Computed values

r²SCAN predicts that tetragonal AgPt5P (P4/mmm) has a density of 17.04 g/cm³, an energy above competing phases of 22 meV/atom, a cohesive energy of 5.17 eV/atom and a states at Fermi level of 0.72 per eV per atom. r²SCAN+rVV10 predicts that monoclinic Cu2SiSe3 (C2) has a net magnetic moment of 0.0 μB per atom. PBEsol predicts that diamond (111) with mixed Cl/F/H termination (1/3 ML each) under +2.5% strain has a grafting energy of 0.805 eV per site. r²SCAN+rVV10 predicts that orthorhombic KCl3 (Pbcn) has a density of 2.12 g/cm³ and a cohesive energy of 2.48 eV/atom. r²SCAN gives rhombohedral Al3Ni4Si (R3) a formation energy of -0.6 eV per atom. r²SCAN predicts that the (210) cubic RhCaSi surface (P2_13) has a work function of 3.7 eV. r²SCAN gives hexagonal Al3ScC3 (P6_3/mmc) a density of 3.32 g/cm³, an energy above competing phases of -83 meV/atom and a cohesive energy of 5.87 eV/atom. VASP (PBEsol) predicts that 10^20.25 cm⁻³ Ga-doped Si after growth at 1200 °C in 10^−1 bar of hydrogen followed by an anneal at 300 °C (remark: in holes, at the solubility limit) has a log10 of the doping limit per cm³ of 20.35. r²SCAN+rVV10 predicts that orthorhombic FeY6Sb2 (Pmm2) has a volume of 27 Å³ per atom. When FeY6Sb2 (P-62m) is measured, the volume is 26.85 Å³/atom (diffraction). r²SCAN gives orthorhombic ZnK2Ge2O6 (C222_1) a density of 3.78 g/cm³, an energy above competing phases of -18 meV/atom and a cohesive energy of 4.45 eV/atom. r²SCAN gives the (0001) surface of LiBC (P63/mmc) a surface energy of 1.2 J/m². HSE06 with spin-orbit coupling gives monoclinic PdNiO4 (P2/c) an excess of the least direct gap over the band gap by HSE06 with spin-orbit coupling of 0.11 eV and a narrowing of HSE06's band gap by spin-orbit coupling of 0.00 eV. r²SCAN gives cubic Al2CuNi (Fm-3m) a volume of 12 Å³ per atom. HSE (33% exact exchange) predicts that SnS with Na impurities at 10^20.35 cm⁻³, grown at 700 °C under conditions corresponding to 1 on a scale from anion-poor (0) to anion-rich (1) has an acceptor level of 0.00140 eV. Our DFT code (PBE) gives Os3Pd on Os(0001) at 150 °C and 100 Pa a lowest exchange energy with the second layer of 1.20 eV, a barrier of OH + H of 0.96 eV and a log10 of the cleaning time in seconds of 6.64. r²SCAN+rVV10 predicts that trigonal TaNaTe2 (P31m) has a density of 7.35 g/cm³, an energy above competing phases of 49 meV/atom and a cohesive energy of 4.25 eV/atom.